Calculations on RuIr (#187) with GGA-PBE yield an enthalpy of formation of -0.03 eV atom⁻¹.
Calculations on InGaAl6P6As2 (Cm) with GGA-PBEsol yield an enthalpy of formation of -0.46 eV atom⁻¹.
With MACE-MPA-0 (machine-learned potential), we obtain for In₄AsP₃ (#215) an enthalpy of formation of -0.23 eV atom⁻¹.
Calculations on Al₂NP (#156) with GGA-PBEsol yield an enthalpy of formation of -0.68 eV atom⁻¹.
With PBE+D3(BJ), we obtain for Re3S4Cl (P-1) an enthalpy of formation of -0.68 eV atom⁻¹.
Calculations on GaTeCl (#58) with PET-OMat-S+D3(BJ) (machine-learned potential) yield an enthalpy of formation of -0.82 eV atom⁻¹.
With DFT-LDA, we obtain for ZnSnO3 (C2/m) an enthalpy of formation of -1.83 eV atom⁻¹.
With MACE-MPA-0+D3(BJ) (machine-learned potential), we obtain for zirconium titanate (ZrTiO₄) (#26) an enthalpy of formation of -3.23 eV atom⁻¹. When ZrTiO4 (orthorhombic alpha-PbO2 type, disordered, Pbcn) is measured, the formation enthalpy is -2015 kJ/mol (powder, 298 K, oxide-melt solution calorimetry with tabulated oxide enthalpies).
With optB88-vdW, we obtain for wolframite indium tantalate an enthalpy of formation of -2.63 eV atom⁻¹.
Calculations on Cd2Hg2ZnS5 (Imm2) with GGA-PBEsol yield an enthalpy of formation of -0.47 eV atom⁻¹.
With PET-OMat-S (machine-learned potential), we obtain for LiZrSiP (#129) an enthalpy of formation of -0.87 eV atom⁻¹.
With SevenNet-0 (machine-learned potential), we obtain for Ga₅Al₃N₃As₅ (#156) an enthalpy of formation of -0.26 eV atom⁻¹.
Calculations on Sc₂Ge₂S₅ (#164) with PET-OMAD-S (machine-learned potential) (remark: doubtful: it includes the strain energy of another functional's geometry) yield an enthalpy of formation of -1.16 eV atom⁻¹.
With GGA-PBEsol, we obtain for TiSe (Pnma) an enthalpy of formation of -1.21 eV atom⁻¹. In the lab, TiSe (phase not stated) shows a formation enthalpy of -222 kJ/mol (298.15 K, provisional value, uncertainty 42 kJ/mol, phase homogeneity range uncertain, calorimetry).
With r²SCAN, we obtain for In₂B₂AsP₃ (#6) an enthalpy of formation of 0.05 eV atom⁻¹.
With PBE+D3(BJ), we obtain for a 2D form of Bi₂Sb₄Te₉ (#12) (1 layer) an enthalpy of formation of -0.07 eV atom⁻¹.
With PBE+D3(BJ), we obtain for Al₃In₂Ga₃N₈ (#81) (remark: doubtful: it includes the strain energy of another functional's geometry) an enthalpy of formation of -0.66 eV atom⁻¹.
With LAK, we obtain for Ta₄Nb₂O₁₅ (#8) (remark: doubtful: it includes the strain energy of another functional's geometry) an enthalpy of formation of -3.08 eV atom⁻¹.
With DFT-LDA, we obtain for Ga₂TeS (#31) an enthalpy of formation of -0.42 eV atom⁻¹.
With r²SCAN, we obtain for TaW₃Se₈ (#25) (remark: doubtful: it includes the strain energy of another functional's geometry) an enthalpy of formation of -0.65 eV atom⁻¹.
Calculations on SnPbSi₄C₅Ge (#8) with GGA-PBEsol yield an enthalpy of formation of 0.42 eV atom⁻¹.
Calculations on YAlO3 (R-3c) with LAK (remark: doubtful: it includes the strain energy of another functional's geometry) yield an enthalpy of formation of -3.64 eV atom⁻¹. In experiments on YAlO3 (perovskite, Pnma), the formation enthalpy is -1813.4 kJ/mol, or -3.7589 eV/atom (298 K).
With rVV10, we obtain for LiBi2 (Cmcm) (remark: doubtful: it includes the strain energy of another functional's geometry) an enthalpy of formation of -0.13 eV atom⁻¹.
Calculations on Ge₂SiN₄ (#122) with PET-MAD-S 1.6 (machine-learned potential) yield an enthalpy of formation of -0.49 eV atom⁻¹.
With DFT-LDA, we obtain for Li₂TaNbS₆ (#146) (remark: doubtful: it includes the strain energy of another functional's geometry) an enthalpy of formation of -1.15 eV atom⁻¹.
With GGA-PBEsol, we obtain for TaVP2 (C2) an enthalpy of formation of -0.93 eV atom⁻¹.
With SevenNet-0 (machine-learned potential), we obtain for CsRbScInF₆ (#216) an enthalpy of formation of -3.05 eV atom⁻¹.
Calculations on Si₂CGe (#122) with SevenNet-0 (machine-learned potential) yield an enthalpy of formation of 0.18 eV atom⁻¹.
With rev-vdW-DF2, we obtain for WMoS₂Se₂ (#6) an enthalpy of formation of -0.81 eV atom⁻¹.
Calculations on BaCaW₂O₈ (#82) with GGA-PBEsol yield an enthalpy of formation of -2.67 eV atom⁻¹.
With GGA-PBE, we obtain for CoCuAl2 (Pmn21) (remark: doubtful: it includes the strain energy of another functional's geometry) an enthalpy of formation of -0.31 eV atom⁻¹.
With vdW-DF-cx, we obtain for a 2D form of AgSiF₆ (#2) (1 layer) an enthalpy of formation of -2.26 eV atom⁻¹.